r2SCAN+D3(BJ) run on Bi2Te2S, sheet, two layers, turned 180°, Te over S finished: lattice constant a = 4.245 Å, mean distance to the nearest neighbour = 3.015 Å, height between the outermost atoms = 17.30 Å, spacing of the two layers' centres = 10.26 Å
PBE+D3(BJ) run on gallium(II) selenide, sheet, two layers, turned 180°, Se over a hollow finished: lattice constant a = 3.773 Å, mean distance to the nearest neighbour = 2.462 Å, height between the outermost atoms = 12.72 Å, spacing of the two layers' centres = 7.909 Å
rev-vdW-DF2 run on GeSc2Se2Te2, sheet, two layers, turned 180°, Se over Se finished: lattice constant a = 3.967 Å, mean distance to the nearest neighbour = 2.721 Å, height between the outermost atoms = 24.94 Å, spacing of the two layers' centres = 14.12 Å
PBE run on ordered Ta0.5Nb0.5C [P-6m2] finished: lattice constant a = 3.056 Å, lattice constant c = 5.752 Å, density = 10.63 g/cm³, mean distance to the nearest neighbour = 2.274 Å, mean distance from Nb to its 6 nearest neighbours = 2.280 Å
PBE run on hcp iridium finished: lattice constant a = 2.747 Å, lattice constant c = 4.450 Å, density = 21.95 g/cm³, mean distance to the nearest neighbour = 2.732 Å, mean distance from Ir to its 12 nearest neighbours = 2.740 Å [lab value: Ir (Fm-3m): density = 22.41 g/cm³ (specific gravity relative to water at 4 C)]
rev-vdW-DF2 run on ordered WS1.5Te0.5 [P3m1] finished: lattice constant a = 3.256 Å, lattice constant c = 12.82 Å, density = 8.349 g/cm³, mean distance to the nearest neighbour = 2.476 Å, mean distance from W to its 6 nearest neighbours = 2.501 Å
PBE+D3(BJ) run on MoSeTe, sheet, two layers, parallel, Te over Se finished: lattice constant a = 3.383 Å, mean distance to the nearest neighbour = 2.595 Å, height between the outermost atoms = 10.78 Å, spacing of the two layers' centres = 7.284 Å
PBE+D3(BJ) run on CaCl2, sheet, two layers, turned 180°, Cl over Cl finished: lattice constant a = 4.066 Å, mean distance to the nearest neighbour = 2.742 Å, height between the outermost atoms = 9.337 Å, spacing of the two layers' centres = 6.498 Å
PBE+D3(BJ) run on BiSbTe3, sheet, two layers, parallel, Te over Sb finished: lattice constant a = 4.285 Å, mean distance to the nearest neighbour = 3.048 Å, height between the outermost atoms = 17.92 Å, spacing of the two layers' centres = 10.44 Å
PBE run on cubic cesium lead trifluoride finished: lattice constant a = 4.900 Å, density = 5.603 g/cm³, mean distance to the nearest neighbour = 2.653 Å, mean distance from Pb to its 6 nearest neighbours = 2.450 Å [lab value: a = 4.775 Å (diffraction), density = 6 g/cm³]
PBE run on NbHfCN [R3m] finished: lattice constant a = 3.191 Å, lattice constant c = 15.73 Å, density = 10.68 g/cm³, mean distance to the nearest neighbour = 2.245 Å, mean distance from Nb to its 6 nearest neighbours = 2.256 Å
PBE+D3(BJ) run on titanium(IV) sulfide, sheet, two layers, parallel, S over Ti finished: lattice constant a = 3.365 Å, mean distance to the nearest neighbour = 2.414 Å, height between the outermost atoms = 8.692 Å, spacing of the two layers' centres = 5.821 Å
PBEsol run on α-chromium metal finished: lattice constant a = 2.813 Å, density = 7.762 g/cm³, mean distance to the nearest neighbour = 2.436 Å, mean distance from Cr to its 8 nearest neighbours = 2.436 Å [lab value: a = 2.88 Å (bulk), density = 7.15 g/cm³ (bcc, 293 K)]
PBE run on ordered SnS0.5Se0.5 [P4/mmm] finished: lattice constant a = 4.211 Å, lattice constant c = 5.948 Å, density = 5.487 g/cm³, mean distance to the nearest neighbour = 2.974 Å, mean distance from S to its 6 nearest neighbours = 2.976 Å
r²SCAN run on thallous oxide, sheet, two layers, parallel, Tl over Tl finished: lattice constant a = 3.523 Å, mean distance to the nearest neighbour = 2.540 Å, height between the outermost atoms = 10.31 Å, spacing of the two layers' centres = 7.274 Å
PBEsol run on Ga3PAsSb [P3m1] finished: lattice constant a = 4.057 Å, lattice constant c = 9.966 Å, density = 5.106 g/cm³, mean distance to the nearest neighbour = 2.434 Å, mean distance from Ga to its 4 nearest neighbours = 2.489 Å
r2SCAN+rVV10 run on FeBr2, sheet, two layers, parallel, Br over Br finished: lattice constant a = 3.697 Å, mean distance to the nearest neighbour = 2.605 Å, height between the outermost atoms = 9.805 Å, spacing of the two layers' centres = 6.820 Å
rev-vdW-DF2 run on GST124, sheet, two layers, turned 180°, Te over Sb finished: lattice constant a = 4.244 Å, mean distance to the nearest neighbour = 2.984 Å, height between the outermost atoms = 25.18 Å, spacing of the two layers' centres = 14.07 Å
rev-vdW-DF2 run on NiSO, sheet, two layers, turned 180°, O over O finished: lattice constant a = 3.074 Å, mean distance to the nearest neighbour = 2.050 Å, height between the outermost atoms = 6.601 Å, spacing of the two layers' centres = 4.452 Å
rev-vdW-DF2 run on GeBiSbSe4, sheet finished: lattice constant a = 4.033 Å, mean distance to the nearest neighbour = 2.805 Å, height between the outermost atoms = 10.59 Å
PBEsol run on Sc2GaN3 [I4/mmm] finished: lattice constant a = 3.126 Å, lattice constant c = 13.15 Å, density = 5.210 g/cm³, mean distance to the nearest neighbour = 2.153 Å, mean distance from Ga to its 6 nearest neighbours = 2.193 Å
PBE+D3(BJ) run on PtSe2, sheet finished: lattice constant a = 3.703 Å, mean distance to the nearest neighbour = 2.517 Å, height between the outermost atoms = 2.657 Å
PBE+D3(BJ) run on WS2, sheet, two layers, turned 180°, S over a hollow finished: lattice constant a = 3.159 Å, mean distance to the nearest neighbour = 2.409 Å, height between the outermost atoms = 9.291 Å, spacing of the two layers' centres = 6.142 Å
PBEsol run on ordered Ga0.5Al0.5P [Pmc21] finished: lattice constant a = 3.850 Å, lattice constant b = 6.660 Å, lattice constant c = 6.332 Å, density = 3.245 g/cm³, mean distance to the nearest neighbour = 2.358 Å, mean distance from Ga to its 4 nearest neighbours = 2.360 Å
rev-vdW-DF2 run on WSeTe, sheet, two layers, turned 180°, Te over Se finished: lattice constant a = 3.415 Å, mean distance to the nearest neighbour = 2.615 Å, height between the outermost atoms = 10.95 Å, spacing of the two layers' centres = 7.436 Å
PBE+D3(BJ) run on YInCl2, sheet, two layers, turned 180°, Cl over In finished: lattice constant a = 3.613 Å, mean distance to the nearest neighbour = 2.744 Å, height between the outermost atoms = 15.06 Å, spacing of the two layers' centres = 9.028 Å
PBE+D3(BJ) run on magnesium dichloride, sheet finished: lattice constant a = 3.625 Å, mean distance to the nearest neighbour = 2.508 Å, height between the outermost atoms = 2.765 Å
r²SCAN run on ordered WGe0.25Si1.75 [Imm2] finished: lattice constant a = 4.565 Å, lattice constant b = 9.133 Å, lattice constant c = 7.849 Å, density = 10.20 g/cm³, mean distance to the nearest neighbour = 2.584 Å, mean distance from W to its 10 nearest neighbours = 2.625 Å
PBE+D3(BJ) run on diindium tritelluride, sheet, two layers, turned 180°, Te over Te finished: lattice constant a = 4.207 Å, mean distance to the nearest neighbour = 2.931 Å, height between the outermost atoms = 17.96 Å, spacing of the two layers' centres = 10.90 Å
r2SCAN+D3(BJ) run on ScSbTe3, sheet, two layers, turned 180°, Te over Sb finished: lattice constant a = 4.202 Å, mean distance to the nearest neighbour = 2.932 Å, height between the outermost atoms = 17.50 Å, spacing of the two layers' centres = 10.39 Å
r²SCAN run on wurtzite mercuric selenide finished: lattice constant a = 4.378 Å, lattice constant c = 7.163 Å, density = 7.808 g/cm³, mean distance to the nearest neighbour = 2.680 Å, mean distance from Se to its 4 nearest neighbours = 2.683 Å [lab value: HgSe (F-43m): density = 8.26 g/cm³ (298 K)]
PBE+D3(BJ) run on indium monotelluride, sheet, two layers, turned 180°, Te over Te finished: lattice constant a = 4.301 Å, mean distance to the nearest neighbour = 2.822 Å, height between the outermost atoms = 15.26 Å, spacing of the two layers' centres = 9.644 Å